According to OFR2, PbIn$_{2}$Se$_{2}$Te$_{2}$ (space group No. 119) (remark: doubtful: the average over energy may be far from the value at the Fermi level itself, and can even change the other way) has an electronic DOS in a window of about ±0.2 eV centered on the Fermi energy of 0.342 states/eV per atom.
At the SevenNet-0 (machine-learned potential) level, ordered Co$_{2}$FeSn$_{0.25}$Si$_{0.75}$ (space group No. 221) shows a bulk modulus B$_{0}$ of 227 GPa.
At the r2SCAN level, CaCoIn (space group No. 62) shows a ν$_{H}$ of 0.333, a longitudinal acoustic velocity (polycrystalline average) of 4.180 km s⁻¹, a transverse sound velocity v$_{t}$ of the polycrystalline aggregate of 2.092 km s⁻¹ and a Debye characteristic temperature from elastic data of 254.7 K.
According to HSE06, Ca$_{3}$Ir$_{2}$O$_{6}$ (space group No. 167) has a calculated VBM–CBM gap of 2.74 eV.
At the HISS level, La$_{4}$AlSbSe$_{2}$ (space group No. 10) shows an electronic DOS in a window of about ±0.2 eV centered on the Fermi energy of 0.240 states/eV per atom.
According to WC, MgBeZn$_{2}$Te$_{4}$ (space group No. 156) has a calculated minimum direct band gap of 1.617 eV.
According to r²SCAN+SOC, Mg$_{2}$RhAl$_{3}$ (space group No. 166) has an electronic DOS in a window of about ±0.2 eV centered on the Fermi energy of 0.304 states/eV per atom.
According to PBEsol, Hf6Al2O (space group P-3m1) has an electronic DOS in a window of about ±0.2 eV centered on the Fermi energy of 0.936 states/eV per atom.
At the HSE06 level, KGaTe$_{2}$ (space group No. 66) shows a calculated minimum direct band gap of 1.904 eV.
At the r2SCAN level, Ba$_{5}$LiZn$_{4}$ (space group No. 123) shows a C33 of 25.68 GPa, a C44 of 14.03 GPa, a ν$_{H}$ of 0.226, a longitudinal acoustic velocity (polycrystalline average) of 2.796 km s⁻¹, a transverse sound velocity v$_{t}$ of the polycrystalline aggregate of 1.663 km s⁻¹ and a Debye characteristic temperature from elastic data of 166.4 K.
At the PBEsol level, HfAuZn$_{4}$ (space group No. 191) (uniaxial [0001] strain of -2.4%) shows an atomic volume of 15.2 Å³/atom.
At the HSE06 level, MgHgZnTe$_{3}$ (space group No. 44) (strained +5.4% in shear between [010] and [001]) shows a calculated VBM–CBM gap of 1.39 eV.
According to PBEsol, In8As7Sb (space group I-42m) has a calculated VBM–CBM gap of 0.00 eV.
At the TPSS level, CdZnTiSe$_{4}$ (space group No. 82) (remark: doubtful) shows a CBM effective mass of 0.64 mₑ.
According to DSH, RbHg$_{2}$InTe$_{4}$ (space group No. 23) has a calculated VBM–CBM gap of 2.26 eV.
At the r2SCAN level, Ni$_{3}$Co$_{2}$ (space group No. 15) shows a net magnetic moment μ of 1.19 Bohr magnetons per atom.
According to r2SCAN, MnGeO$_{3}$ ilmenite ((0001) in-plane biaxial strain of -0.5%) has a max. atomic spin moment m$_{s}$ of 4.503 Bohr magnetons, an energy difference ΔE with respect to the unstrained lattice of 0.757 meV atom⁻¹ and a mean in-plane stress σ$_{∥}$ (positive = tensile) of -2.038 GPa. In experiments on unstrained MnGeO3 (R-3), the ordered moment is 4.6 μB (for Mn, 4.2 K, time-of-flight neutron powder diffraction).
According to r2SCAN, ordered HfPtZn$_{0.75}$Cd$_{0.25}$ (space group No. 2) ((010) in-plane biaxial strain of +1.2%) has an atomic volume of 17.6 Å³/atom.
At the r2SCAN level, MnTcF$_{6}$ (space group No. 225) (↑↓↑↓ spin stacking of (111) planes) (remark: doubtful: a missing or small moment may come from starting with too little spin, or none) shows an electronic DOS in a window of about ±0.4 eV centered on the Fermi energy of 1.035 states/eV per atom and an E − E$_{FM}$ (FM-initialized reference) of 2057 meV per Mn atom.
According to HISS, FePtNi$_{14}$ (space group No. 38) ((100)-plane biaxial strain: -2.25%, cell clamped out of plane) has a calculated VBM–CBM gap of 0.00 eV.
According to PET-OMat-S (machine-learned potential), Au$_{2}$CuPbS$_{4}$ (space group No. 121) (remark: without LO-TO splitting) has a highest-frequency Γ mode without LO–TO splitting of 276 1/cm.
At the r2SCAN level, PtGeNiSi$_{3}$ (space group No. 6) shows an atomic volume of 15.1 Å³/atom.
At the PBEsol level, C40 CrSi$_{2}$ (space group No. 180) ((0001) in-plane biaxial strain of -0.75%) shows a calculated VBM–CBM gap of 0.35 eV. In the lab, unstrained CrSi2 (P6222) shows a band gap of 0.3 eV (approximate value).
According to LAK, RbKHgSb (space group No. 164) (remark: doubtful: it includes the strain energy of another functional's geometry) has a ΔE (vs. P$\bar{6}$m2 phase) of -4.35 meV atom⁻¹.
At the mBJ level, ScAl$_{3}$BN$_{5}$ (space group No. 160) shows a calculated VBM–CBM gap of 3.98 eV.
According to HSE06, CsAlS$_{2}$ (space group No. 15) (uniaxial [010] strain of -2.25%) has a CBM effective mass of 0.33 mₑ.
According to DSH, MgHgZnSe3 (space group P63mc) (at 6 GPa) has a calculated minimum direct band gap of 1.744 eV.
According to r2SCAN, ordered Ta$_{0.625}$Nb$_{0.375}$ (space group No. 123) ((001) in-plane biaxial strain of -0.75%) has an a of 3.280 Å, a unit-cell parameter c of 13.34 Å, a crystal density of 13.69 g cm⁻³, an avg. NN distance r$_{NN}$ of 2.852 Å, a minimum first-shell coordination distance d$_{min}$ of Nb of 2.852 Å and a maximum first-shell bond length around niobium of 2.857 Å.
At the r2SCAN level, LiNa2AgO2 (space group I4/mmm) shows a calculated minimum direct band gap of 2.747 eV.
At the PBEsol level, Na6Si2O7 (space group P2/c) (+2% biaxial strain in the (001) plane, other dimensions held) (remark: doubtful) shows a hole conductivity effective mass (directional harmonic mean) of 7.008 mₑ.
At the Stillinger-Weber (force field) level, Cd$_{5}$HgS$_{3}$Te$_{3}$ (space group No. 8) shows a bulk modulus B$_{0}$ of 50 GPa.
According to r2SCAN, Ba$_{9}$Ge$_{4}$O (space group No. 87) (uniaxial [001] strain of +1.5%, laterally clamped) has a calculated VBM–CBM gap of 0.33 eV.